compound, space group, case, measured, theory, remark, result
AlBN2, P3m1, +0.75% biaxial strain in the (0001) plane, -, PBE0, -, calculated minimum vertical band gap 7.249 eV
cubic Ti₃ZnLi₂O₈, P2₁3, "+1.6% biaxial strain in the (001) plane, other dimensions held", -, r2SCAN50, -, calculated minimum vertical band gap 8.456 eV
monoclinic Zn₂Ca₃BaN₂As₂, Pm, -, -, HSE06 hybrid DFT, -, calculated minimum vertical band gap 1.601 eV; 50th-percentile optical transition energy 4.855 eV
trigonal PdRbCsC₂, P3m1, -, -, HSE06 hybrid DFT, -, calculated minimum vertical band gap 2.549 eV
hexagonal CdCaPH, P6₃mc, -2% biaxial strain in the (0001) plane, -, r2SCAN-L, -, calculated minimum vertical band gap 2.245 eV
rhombohedral Ge₄Sb₂S₇, R3̄m, -, -, HSE06 hybrid DFT, -, calculated minimum vertical band gap 0.569 eV
orthorhombic InBiCa₂S₅, Cmc2₁, at 6 GPa, -, PBE0-1/3, -, calculated minimum vertical band gap 3.876 eV
rhombohedral AgRbF₆, R3̄, -, -, r2SCAN meta-GGA, doubtful: two programs disagree under PBEsol, calculated minimum vertical band gap 1.928 eV
tetragonal La₂Na₂SbCl₅, I4/mmm, at 1 GPa, -, HSE06+D3(BJ), -, calculated minimum vertical band gap 0.328 eV
trigonal Zn₅HgS₅Se, P3m1, -2.4% uniaxial strain along [0001], -, HSE06 hybrid DFT, -, "calculated minimum vertical band gap 2.186 eV; 50th-percentile optical transition energy 7.292 eV; total energy per atom referenced to zero strain 4.413 meV atom⁻¹; σ (uniaxial, tension positive) -2.664 GPa"
triclinic C₄H₁₀Se, P1, +1% biaxial strain in the (010) plane, -, DD-r2SCANH, -, calculated minimum vertical band gap 6.618 eV
tetragonal TlCs₂Cl₅, I4mm, -, -, DFT-LDA, -, calculated minimum vertical band gap 1.918 eV
ScIn2Al2N5, R3m, -, -, HSE06 hybrid DFT, -, calculated minimum vertical band gap 1.882 eV
C40H42, P-1, -, "C40H42 (P-1): optical gap = 2.47 eV (film, optical absorption onset)", HSE06+D3(BJ), -, calculated minimum vertical band gap 2.273 eV
orthorhombic Ti₄MgCaO₁₀, Amm2, +1% uniaxial strain along [001], -, DD-r2SCANH, -, calculated minimum vertical band gap 6.169 eV
trigonal ZnSr₂O₃, P3̄m1, -, -, sX-LDA, -, calculated minimum vertical band gap 4.389 eV
TiO₂(B), C2/m, +4.5% shear strain between [001] and [010], "unstrained TiO2 (anatase, I41/amd): smallest direct gap = 3.98 eV (experiment quoted from earlier work)", HSE06 hybrid DFT, -, calculated minimum vertical band gap 4.640 eV; total energy per atom referenced to zero strain 4.969 meV atom⁻¹; shear stress 3.000 GPa
Sn5S2SeTe2, I4mm, -, -, evGW0@r2SCAN, -, calculated minimum vertical band gap 0.469 eV; 50th-percentile optical transition energy 1.506 eV
beta-InSe, -, at 2 GPa, "InSe (P63/mmc): band gap = 1.34 eV (as the energy of the lowest free exciton, at 17 K, by optical absorption, on a single crystal)", evGW0@PBEsol, -, calculated minimum vertical band gap 1.228 eV
thiourea phase I (CH₄N₂S), -, -, -, PBE0, -, calculated minimum vertical band gap 5.349 eV
tetragonal AlNa₃F₆, I4/mmm, at 5 GPa, -, DD-PBE0, -, calculated minimum vertical band gap 12.01 eV
rhombohedral Zn₃Cd₂Se₃Te₂, R3m, at 1 GPa, -, GW (G0W0@r2SCAN), -, calculated minimum vertical band gap 1.019 eV
monoclinic GaRb₆BAs₄, C2, -, -, M08-SO, -, calculated minimum vertical band gap 2.958 eV
monoclinic C₃₂H₂₂O₂, P2₁/c, -, -, rVV10, doubtful: the cell isn't fully relaxed, calculated minimum vertical band gap 1.511 eV